Formula  Symmetry  Case  Method  Remark  Volume per atom [Å3/atom]  measured
Zr2SSeTe2  P3m1  -  LDA  -  25.2  -
Na2Li2OSe  R3m  -  SevenNet-0 (machine-learned potential)  -  17.2  -
TiSiC2  R3m  -  r2SCAN  -  11.7  -
GeBi4Te7  P-3m1  -  GFN1-xTB (tight binding)  -  28.9  -
CdZnF4  Cmmm  -  PET-MAD-S 1.6 (machine-learned potential)  -  13.3  -
AuBi8Sb  C222  -  PBEsol  -  31.2  -
cubic BaTiO3  -  under biaxial strain of -0.8% in the (001) plane  PBEsol  -  12.4  unstrained BaTiO3 (Pm-3m): volume 13.14 Å³/atom (298 K, diffraction)
TaVO5  Cmcm  -  PBE  -  16.4  TaVO5 (Pnma): volume 16.19 Å³/atom (diffraction)
TiCl2  P-3m1  0.5 GPa  LDA  -  17.6  -
ε-Ag3Sn  -  -  PET-MAD-S 1.6 (machine-learned potential)  -  18.9  volume 18.49 Å³/atom (diffraction)
Mn2FeCo  Pmm2  -1% [001] uniaxial strain  PBEsol  doubtful  10.0  -
KNaH2Te2  Pm  -  MACE-MPA-0+D3(BJ) (machine-learned potential)  doubtful: it relaxed to a cell whose proportions differ from the given one's by over 8%  26.3  -
Co4B3  C2/c  5 GPa  PBEsol  -  7.9  -
HgCdOSe  P3m1  -  PBEsol  -  22.0  -
1T-SnSe2  P-3m1  -  rev-vdW-DF2  -  26.3  volume 25.74 Å³/atom (diffraction)
MnFe3  P4/mmm  under biaxial strain of +1% in the (110) plane  PBE  -  11.4  -
fcc Rh  -  -  SevenNet-0 (machine-learned potential)  -  14.3  volume 13.75 Å³/atom (diffraction)
AlB7N8  Cmm2  -0.5% uniaxial strain along [100]  GFN1-xTB (tight binding)  -  10.2  -
MoAsF  R3m  -  PBE+D3(BJ)  -  16.0  -
Ba2SrTi3O9  P4mm  under biaxial strain of -1.2% in the (001) plane  PET-OMAD-S (machine-learned potential)  -  12.3  -
W3MoS6Se2  P3m1  -  PBE+D3(BJ)  -  18.0  -
B2 TaRu  Pm-3m  -  MACE-MPA-0 (machine-learned potential)  -  15.9  volume 16.19 Å³/atom (diffraction)
ZnSnO2  P4mm  -  PBE+D3(BJ)  -  16.8  -
Ti4AlC2As  P-6m2  -  PBEsol  -  13.3  -
SnGeO4  I-4  -  MACE-MPA-0+D3(BJ) (machine-learned potential)  -  19.0  -
RuScAl2O6  R3  -  PBEsol  -  9.7  -
Cs2PbF6  Fm-3m  0.5 GPa  PBE  -  22.8  -
NiAl3  R-3m  +1.5% [0001] uniaxial strain  PBE  -  14.6  -
LiLaW2S8  I-4  -  PET-MAD-S 1.6 (machine-learned potential)  -  23.8  -
CoPtPdNi  Pm  under biaxial strain of +0.5% in the (001) plane  PET-OMat-S (machine-learned potential)  -  13.3  -
SnTi3Se8  P-4  -  LDA  -  25.6  -
GaAl2N3  Cm  under biaxial strain of -0.5% in the (001) plane  MACE-MPA-0 (machine-learned potential)  -  11.0  -